DFT results

formula, symmetry, case, theory, electron work function [eV], experiment
Ru3CuAl6, Amm2, "(010) surface, 8.7 Å slab", GGA-PBEsol, 4.7, -
Ti3TaC2N2, R-3m, "(11-20) surface, 6.1 Å slab", r2SCAN meta-GGA, 3.7, -
BaAu3Si, I4mm, "(100) surface, 4.7 Å slab", r2SCAN meta-GGA, 3.3, -
SrAl, R-3m, "(11-20) surface, 6.7 Å slab", r2SCAN+rVV10, 3.2, -
A15 Fe, -, "(001) surface, 5.0 Å slab", r2SCAN meta-GGA, 3.9, Fe (Im-3m): work function = 4.67 eV ((001) face)
SrLaAg2Ge2, P-3m1, "(11-20) surface, 9.1 Å film", HSE06 hybrid DFT, 3.7, -
CaY2Ru, P4/mmm, "(110) surface, 9.6 Å slab", rev-vdW-DF2, 3.2, -
Sr6Sb3O2, -, "thin film exposing the (101) face, about 15 Å thick, orientation given in the ordered crystal's axes, with carbon in place of the outermost oxygen", r2SCAN meta-GGA, 3.4, -
HfPtNiIn, F-43m, "(110) surface, 11.3 Å slab", HSE06 hybrid DFT, 4.2, -
HfTiNbSn, P4mm, "(110) surface, 12.3 Å slab", OFR2, 4.4, -
AgAuCuSn, P21/m, "(010) surface, 9.0 Å slab", HSE06 hybrid DFT, 4.5, -
HfAuIn, P-6m2, "(11-20) surface, 7.0 Å slab", HSE06 hybrid DFT, 4.3, -
WCo4Al, P-3m1, "(10-10) surface, 8.0 Å slab", r2SCAN meta-GGA, 4.5, -
V4CrCo, P4/mmm, "(110) surface, 8.2 Å slab", DFT-LDA, 4.9, -
MgLaRhSi2, I-4m2, "(100) surface, 10.3 Å slab", HSE06 hybrid DFT, 3.6, -
FePt2Au, -, "thin film exposing the (11-20) face, roughly 8 angstroms thick", DFT-LDA, 5.0, -